DFT results

DFT (r2SCAN) gives Cs4KReO6 (space group C2/m, No. 12) a me* (DOS) of 1.1 m_0, a 300 K effective density of conduction-band states NC of 3e+19 cm⁻³, a gap to the next-higher conduction band of 0.33 eV, an effective hole mass of 6.4 m_0, a density of states effective mass of holes of 7.8 m_0 and an effective DOS Nv (T = 300 K) of 5.4e+20 cm⁻³. DFT (r2SCAN) predicts that ReB2-type RuB2 (space group P63/mmc) has a bulk modulus B of 312 GPa. Measurements on RuB2 (Pmmn) find a bulk modulus of 281 GPa (X-ray diffraction under pressure). r²SCAN shifted to the HSE06 gap gives Pb4Ga4GeS12 (space group P-421c) an optical absorption edge at 1 μm⁻¹ (direct transitions only) of 3.25 eV, a calculated onset energy in excess of the band gap Eg of 0.12 eV, an optical absorption edge at 10 μm⁻¹ (direct transitions only) of 3.53 eV, a direct absorption coefficient at 589 nm of 0.00 per μm and a η_max of an ideal 0.5 μm thick solar cell (direct transitions only) of 2.4 %. r²SCAN+rVV10 gives Pr2Bi (space group I4/mmm, No. 139) (remark: 4f levels left out) a density of states at the Fermi energy including spin-orbit interaction of 0.80 per eV per atom. DFT (r2SCAN) gives KAg3S2 (space group Fd-3m, No. 227) a valence-band separation Ev1 − Ev2 of 0.00 eV. hybrid DFT (HSE06) gives K3MnRh3S8 (space group R-3m, No. 166) a calculated energy gap of 1.29 eV. DFT (r2SCAN) predicts that HfTi5C5 (space group C2/m) has a principal EFG component Vzz at the Hf site of -7.36 ×10²¹ V/m², a (Vxx − Vyy)/Vzz at the Hf site of 0.49, an absolute value of eQV_zz/h at the hafnium nucleus of 600 MHz and a highest nuclear quadrupole resonance frequency of hafnium of 125 MHz. r²SCAN+U predicts that Ra2CuAmO6 (space group I4/mmm, No. 139) has a shortest Am–O bond length of 1.97 angstrom, a shortest Cu–O bond length of 1.98 angstrom and a shortest Ra–O bond length of 2.92 angstrom. DFT (r2SCAN) gives ErCuAs2 (space group P4/nmm, No. 129) a wavelength of the dip in reflectivity of 470 nm and a minimum reflectance of the dip of 37 %. r²SCAN+rVV10 predicts that TlCuThSe3 (space group Cmcm) has a me*[100] of 0.62 m_0, an electron effective mass along [010] of 1.5 m_0 and an electron effective mass me* along the c direction of 5.2 m_0. DFT (r2SCAN) gives Mg2ZnSn (space group Fm-3m, No. 225) an E_f of -0.04 eV atom⁻¹. r²SCAN+rVV10 predicts that C10H13BrO4S (space group P-1, No. 2) has a C 2p PDOS per atom integrated over occupied states of 2.8, a centre of gravity of the occupied C 2p states with respect to the top of the valence band of -4.58 eV, a H 1s PDOS per atom integrated over occupied states of 0.7, a centre of gravity of the occupied H 1s states with respect to the top of the valence band of -4.74 eV, an O 2p PDOS per atom integrated over occupied states of 4.6 and a centre of gravity of the occupied O 2p states with respect to the top of the valence band of -3.32 eV. DFT (r2SCAN) predicts that FeNiIr4Ga2 (space group P4/mmm, No. 123) has a μ0M of 0.70 T and a Fermi-level spin polarization of -64 %. DFT (r2SCAN) predicts that Ca2In3Sn (space group Pmm2, No. 25) has a cell volume per atom of 26.9 Å^3/atom. DFT (r2SCAN) gives Hf3ZrN4 (space group Pm-3m, No. 221) (remark: metallic, and in good metals electrons carry most of the heat) an electronic thermal conductivity LσT at 300 K (Wiedemann–Franz) of 49 W/m-K, a Pugh ratio (K/G) of 1.69, a longitudinal sound velocity vL of 6.41 km/s, a transverse sound velocity of 3.69 km/s, a mean sound velocity vm of 4.09 km/s, a Debye temp. of 537 K and a minimal lattice thermal conductivity (k_min) of 1.5 W/m-K. r²SCAN+rVV10 predicts that C28H37N3O9 (space group P1) has an energy above the convex hull of 162 meV/atom, an E_coh of 4.76 eV atom⁻¹ and a volumetric mass density of 1.47 g/cm³. DFT (r2SCAN) gives tin-119 Mössbauer spectra of Sr3PtSn3 (space group C2/m, No. 12) a mean IS (vs. CaSnO3 or SnO2) of 1.97 mm/s. DFT (r2SCAN) predicts that Sr2AgIn (space group Fm-3m, No. 225) has an unscreened Drude plasma frequency ħω_p of 4.27 eV, an energy of the lowest-lying plasmon of 6.91 eV, a solar absorptance of an opaque sample of 39 %, a luminous transmittance of a 10 nm thick film of 36 % and an average imaginary part of the interband relative permittivity (800–2500 nm) of 16. DFT (r2SCAN) gives Pd8Bi2Se (space group Immm, No. 71) an imaginary part of the interband dielectric function at 0.5 eV of 66, an imaginary part of the interband dielectric function at 0.75 eV of 44, an imaginary part of the interband dielectric function at 1 eV of 36, an imaginary part of the interband dielectric function at 1.25 eV of 29, an imaginary part of the interband dielectric function at 1.5 eV of 24 and an imaginary part of the interband dielectric function at 2 eV of 18. r²SCAN+rVV10 predicts that C10H15Br2Cl3O (space group P21, No. 4) has a C 2p PDOS per atom integrated over occupied states of 2.8, a centre of gravity of the occupied C 2p states with respect to the top of the valence band of -4.80 eV, a H 1s PDOS per atom integrated over occupied states of 0.7, a centre of gravity of the occupied H 1s states with respect to the top of the valence band of -5.23 eV, an O 2p PDOS per atom integrated over occupied states of 4.7 and a centre of gravity of the occupied O 2p states with respect to the top of the valence band of -3.52 eV. r²SCAN+rVV10 gives CsYScI6 (space group C2) a magnetic moment per atom of 0.00 μB/atom. DFT (r2SCAN) gives α-La2WO6 a C11 of 195 GPa, a C12 of 97.1 GPa, a C13 of 84.5 GPa, a C22 of 203 GPa, a C23 of 99.7 GPa and a C33 of 198 GPa. DFT (r2SCAN) gives Y2AuSi (space group Amm2, No. 38) a C11 of 145 GPa, a C12 of 70.6 GPa, a C13 of 59.2 GPa, a C22 of 134 GPa, a C23 of 51.4 GPa and a C33 of 162 GPa. DFT (r2SCAN) predicts that SrCaPd4In2 (space group P-6m2, No. 187) has an E_f of -0.71 eV atom⁻¹.